Simulation summary

## TaSiCSn (Pmm2, no. 25), under 5 GPa
r2SCAN meta-GGA results
unit-cell parameter a: 2.944 angstrom
lattice constant b: 3.043 angstrom
c: 7.264 angstrom
density: 8.668 g/cm3
average nearest-neighbor distance ⟨dNN⟩: 2.117 angstrom
smallest first-neighbour distance of tantalum: 2.670 angstrom

## wurtzite indium nitride
GGA-PBE results
unit-cell parameter a: 3.581 angstrom
c: 5.788 angstrom
density: 6.657 g/cm3
average nearest-neighbor distance ⟨dNN⟩: 2.183 angstrom
expt.: a = 3.544 Å, density = 6.81 g/cm³ (298 K)

## Ga3AlAs2Sb2 (P3m1, no. 156)
GGA-PBE results
unit-cell parameter a: 4.218 angstrom
c: 13.91 angstrom
density: 4.878 g/cm3
average nearest-neighbor distance ⟨dNN⟩: 2.546 angstrom

## intermetallic TaVCo6 (P-6m2, no. 187), under 12 GPa
r2SCAN meta-GGA results
unit-cell parameter a: 4.969 angstrom
c: 3.999 angstrom
density: 11.37 g/cm3
average nearest-neighbor distance ⟨dNN⟩: 2.413 angstrom
smallest first-neighbour distance of cobalt: 2.349 angstrom
longest center-to-vertex distance in the Co coordination polyhedron: 2.620 angstrom

## Nb4AsP3 (C2), -3% biaxial strain in the (001) plane
DFT-LDA results
unit-cell parameter a: 4.576 angstrom
lattice constant b: 10.97 angstrom
c: 4.779 angstrom
density: 7.466 g/cm3
average nearest-neighbor distance ⟨dNN⟩: 2.447 angstrom
smallest first-neighbour distance of niobium: 2.435 angstrom

## B2 TiRu (Pm-3m, no. 221)
GGA-PBE results
unit-cell parameter a: 3.080 angstrom
density: 8.467 g/cm3
average nearest-neighbor distance ⟨dNN⟩: 2.667 angstrom
smallest first-neighbour distance of titanium: 2.667 angstrom
longest center-to-vertex distance in the Ti coordination polyhedron: 2.667 angstrom
expt.: a = 3.07 Å (diffraction)

## MoCrS2Se2 (P3m1, no. 156), -2.4% biaxial strain parallel to (0001)
rev-vdW-DF2 results
unit-cell parameter a: 3.107 angstrom
c: 12.88 angstrom
density: 5.706 g/cm3
average nearest-neighbor distance ⟨dNN⟩: 2.382 angstrom
smallest first-neighbour distance of molybdenum: 2.389 angstrom
longest center-to-vertex distance in the Mo coordination polyhedron: 2.514 angstrom

## indium gallium aluminum phosphide (In2GaAlP4) (R3m, no. 160), uniaxially strained by +1.2% along [11-20]
GGA-PBE results
unit-cell parameter a: 4.051 angstrom
c: 39.71 angstrom
density: 3.943 g/cm3
average nearest-neighbor distance ⟨dNN⟩: 2.431 angstrom
smallest first-neighbour distance of indium: 2.527 angstrom
longest center-to-vertex distance in the In coordination polyhedron: 2.582 angstrom

## KLiH2S2 (P-4m2, no. 115), under 8 GPa
GGA-PBEsol results
unit-cell parameter a: 5.051 angstrom
c: 3.377 angstrom
density: 2.162 g/cm3
average nearest-neighbor distance ⟨dNN⟩: 1.787 angstrom
smallest first-neighbour distance of potassium: 2.648 angstrom
longest center-to-vertex distance in the K coordination polyhedron: 2.806 angstrom

## lithium manganese nickel oxide (LiMnNi4O8) (I-4m2, no. 119)
PBE+U results
unit-cell parameter a: 5.760 angstrom
c: 8.589 angstrom

## InVP2Br2 (P-6m2, no. 187)
PBE+D3(BJ) results
unit-cell parameter a: 3.667 angstrom
c: 11.75 angstrom
density: 4.702 g/cm3
average nearest-neighbor distance ⟨dNN⟩: 2.601 angstrom
smallest first-neighbour distance of indium: 2.916 angstrom
longest center-to-vertex distance in the In coordination polyhedron: 2.916 angstrom

## tin germanide (Sn3Ge5) (P-43m, no. 215)
r2SCAN meta-GGA results
unit-cell parameter a: 6.019 angstrom
density: 5.476 g/cm3
average nearest-neighbor distance ⟨dNN⟩: 2.559 angstrom

## CuBiTeSe (Pmc2_1, no. 26), +1% biaxial strain parallel to (100)
GGA-PBE results
unit-cell parameter a: 4.225 angstrom
lattice constant b: 4.414 angstrom
c: 12.76 angstrom
density: 6.689 g/cm3
average nearest-neighbor distance ⟨dNN⟩: 2.546 angstrom
smallest first-neighbour distance of bismuth: 2.712 angstrom

## ZrTaSi4 (F222)
GGA-PBEsol results
unit-cell parameter a: 4.925 angstrom
lattice constant b: 8.433 angstrom
c: 8.771 angstrom
density: 7.011 g/cm3
average nearest-neighbor distance ⟨dNN⟩: 2.590 angstrom
smallest first-neighbour distance of zirconium: 2.636 angstrom

## cobalt nickel fluoride (CoNiF6) (P4_2nm, no. 102)
PBE+U results
unit-cell parameter a: 4.649 angstrom
c: 8.669 angstrom

## ZrRuN2 (R-3m), +1% biaxial strain in the (0001) plane
GGA-PBE results
unit-cell parameter a: 3.351 angstrom
c: 13.35 angstrom
density: 8.451 g/cm3
average nearest-neighbor distance ⟨dNN⟩: 2.212 angstrom
smallest first-neighbour distance of nitrogen: 2.190 angstrom
longest center-to-vertex distance in the N coordination polyhedron: 2.277 angstrom